Ba2MnTeO6 (space group #225) (transition: Néel) was studied in r²SCAN linear response, where its paramagnetic Curie temperature θ_p from linear-response theory equals -234 K, its width of the magnon spectrum calculated by linear response equals 18 meV and its spin-wave speed c from linear-response exchange parameters equals 11.3 km/s. As measured, it has a Curie-Weiss temperature of -168 K (from the magnetic susceptibility, on a powder).
Within PBE, TiVO2 (space group #166) is found to have a K_0 of 191 GPa.
MnV4N5 (space group #5) was studied in r2SCAN, where its total magnetic moment per atom equals 0.18 Bohr magnetons per atom.
Within r2SCAN, ordered La2Cd0.5Zn0.5O3S (space group #119) is found to have a total magnetic moment per atom of 0.00 Bohr magnetons per atom.
Ca3Ru4Ge4 (space group I-43m) was studied in r2SCAN, where its total magnetic moment per atom equals 0.00 Bohr magnetons per atom.
Rb2NaAs7 (space group #1) was studied in HSE06, where its calculated lowest direct bandgap equals 2.23 eV.
Within PBE, Ba5Al12 (space group #71) is found to have a calculated density of 3.41 g cm⁻³, an E_hull (compound itself excluded from the hull) of 52 meV/atom, a cohesive energy per atom of 3.18 eV/atom and a DOS(E_F) of 0.70 per eV per atom.
Within r²SCAN+rVV10, KTlPbO2 (space group #12) is found to have a calculated bandgap of 1.26 eV.
Within r²SCAN+rVV10, V2O5 (vanadia) (space group #63) is found to have a formation enthalpy of -2.45 eV/atom. Measurements on V2O5 (orthorhombic, Pmmn) find a formation enthalpy of -1551 kJ/mol (298 K).
Within r2SCAN, Sc4Zr2Ru2Al (space group #71) is found to have a volume of 20.7 Å³ per atom.
RbF·2H2O (space group #99) was studied in r²SCAN+rVV10, where its total magnetic moment per atom equals 0.00 Bohr magnetons per atom.
SOF2 (thionyl difluoride) (space group #4) was studied in r²SCAN+D4, where its calculated lowest direct bandgap equals 5.91 eV.
Within PBE, ZnHfF6 (space group #148) is found to have a calculated density of 4.48 g cm⁻³, an E_hull (compound itself excluded from the hull) of -44 meV/atom and a cohesive energy per atom of 5.04 eV/atom.
Within r2SCAN, NiAs-type ScTe (space group P63/mmc) is found to have a volume of 25.7 Å³ per atom.
tetragonal tungstic oxide (space group #130) was studied in r2SCAN, where its total magnetic moment per atom equals 0.00 Bohr magnetons per atom.
Within r2SCAN, LuNi2 (space group #74) is found to have a formation enthalpy of -0.36 eV/atom.
Within HSEsol, KAu3S2 (space group #186) is found to have a calculated bandgap of 2.86 eV.
Within r2SCAN, LiCrTe2 (space group Pnnm) is found to have a calculated density of 5.75 g cm⁻³, an E_hull (compound itself excluded from the hull) of 90 meV/atom, a cohesive energy per atom of 3.06 eV/atom and a DOS(E_F) of 0.24 per eV per atom.
Within PBE, SrZnGe (space group P63/mmc) is found to have a formation enthalpy of -0.54 eV/atom.
Rb2BeF4 (rubidium fluoroberyllate) (space group #62) was studied in r²SCAN+rVV10, where its volume equals 15.9 Å³ per atom. Experiment gives Rb2BeF4 (Pnma) a volume of 16.21 Å³/atom (diffraction).
SrPtO3 (space group #194) was studied in HSE06, where its total magnetic moment per atom equals 0.00 Bohr magnetons per atom.
Within HSE06, KTlTe2 (space group #140) is found to have a total magnetic moment per atom of 0.00 Bohr magnetons per atom.
K4CdP2 (space group #166) was studied in r2SCAN, where its volume equals 36.1 Å³ per atom.
Within r2SCAN, Sr2SnO4 (space group P42/ncm) is found to have a calculated bandgap of 3.62 eV. Experimentally, Sr2SnO4 (Cmce) has an optical gap of 4.6 eV (roughly, at an unstated temperature, by optical absorption).